When AuVS2 (P63/mmc) at ambient pressure is measured, the volume is 16.49 Å³/atom (diffraction). GGA-PBEsol gives AuVS2 (R-3m, No. 166) (at a pressure of 15 GPa) a volume of 14.5 Å³/atom. GGA-PBEsol gives PdCo2AsTe (P2_1/m, No. 11) a density of states within about 0.2 eV of the Fermi level of 0.465 states/eV per atom.